Computed values

With r2SCAN-L, we obtain for Ir2PdSi2 in P4/mbm a density of states within about 0.4 eV of the Fermi energy of 0.340 states/eV per atom.
In the lab, Sb (R-3m) shows a volume of 30.14 Å³/atom (diffraction). Calculations on A7 Sb with r2SCAN+SOC yield a volume per atom of 31.8 Å3/atom.
With HSE06, we obtain for the P_C defect in In₂V₄CN in P-3m1, No. 164 (on 1 of 4 sublattice sites) a density of states within about 0.4 eV of the Fermi energy of 0.449 states/eV per atom.
Calculations on the (110) surface of Mn2AlSi in P4/mmm (8.1 Å film) with r2SCAN yield an electron work function of 4.63 eV.
With r2SCAN, we obtain for the Cd_Zn defect in ZnCo₃Sc₄ in P4/mmm, No. 123 (on 1 of 4 sublattice sites) (remark: doubtful) a net spin magnetisation per cell of 3.535 μB.
With PBEsol, we obtain for Li substituting for Nb in A15 Nb3Sn in Pm-3n (1 in 24) an energy of substitution of 0.48 eV.
Calculations on the (110) surface plane of Ta₄ZrC₅ in I4/mmm, No. 139 (9.0-Å-thick slab) with HSE06 yield a density of states within about 0.2 eV of the Fermi energy of 0.206 states/eV per atom.
With rVV10, we obtain for a two-dimensional crystal of TiHf₃Se₈ in P2/m, No. 10 (layer count 2) (remark: doubtful: the gap is so narrow that the bands may be crossed or inverted) a calculated E_g^dir of 0.120 eV.
With LDA, we obtain for BiInSb in P6₃/mmc, No. 194 an E_f of 0.09 eV per atom.
With PBEsol, we obtain for Sn₂SeSO₁₀ in C2, No. 5 a volume per atom of 13.8 Å3/atom.
With PET-OMat-S (machine-learned potential), we obtain for the V_N (q = 0) defect in FeMgCs₂C₆N₆ in Fm-3m, No. 225 (32-atom simulation cell, with respect to the elemental phases) an E_f of 4.29 eV.
Calculations on the (110) surface plane of LaCN₂F in P2₁/m, No. 11 (6.3-Å-thick slab) with PBEsol yield a surface formation energy of 0.50 J/m2.
As measured, MgC2 (P42/mnm) has a = 3.92, c = 5.02 Å (tetragonal). Calculations on MgC₂ in P4₂/mnm, No. 136 with r2SCAN yield a cell length a of 3.936 Å and a lattice parameter c of 4.934 Å.
Calculations on the (001) surface plane of ZnRbI₃ in C2/m, No. 12 (5.8-Å-thick slab) with PBEsol yield an electron affinity of 2.34 eV.
Calculations on the As_Sb (q = 0) defect (site 1 of 5) in Al₄In₂AsSb₅ in P1, No. 1 (24-atom simulation cell, with respect to the elemental phases) with PBEsol yield an E_f of -0.36 eV.
Calculations on In2TiFCl4 in P4/mmm with PBEsol+DMFT yield a calculated bandgap energy of 1.10 eV.
With PBEsol, we obtain for the (10-11) surface plane of AlB2-type CrB₂ (9.6-Å-thick slab) a magnetization M of 0.00 μB/atom.
Calculations on the V_Sb (q = 0) defect (site 2 of 4) in Al₂In₅Sb₇ in Imm2, No. 44 (supercell of 28 atoms) with HSE06 yield a calculated HOMO-LUMO energy gap ΔE_HL of 0.000 eV.
With PBEsol, we obtain for the (110) surface plane of Al₂NiRh in Fm-3m, No. 225 (12.4-Å-thick slab) a surface formation energy of 1.72 J/m2.
Calculations on the (110) surface plane of SnNiNb in F-43m, No. 216 (8.4-Å-thick slab) with PBEsol yield a surface formation energy of 1.59 J/m2.
With r2SCAN, we obtain for the C_N defect (5-fold site) in Sr₃Li₄Ge₂N₆ in C2/m, No. 12 (on 1 of 18 sublattice sites) a net spin magnetisation per cell of 1 μB and a largest local magnetic moment (spin contribution) of 0.461 μB.
With PBEsol, we obtain for Hf substituting for Ti in ZrTi2N in Cmmm (1 in 18) a density of states within about 0.4 eV of the Fermi energy of 0.598 states/eV per atom.
Calculations on the (0001) surface plane of Rh in R-3m, No. 166 (19.6-Å-thick slab) with MEAM (force field) yield a surface formation energy of 2.52 J/m2.
Calculations on LaYMn2Al6 in Fm-3m with r2SCAN yield an E_f of -0.24 eV per atom.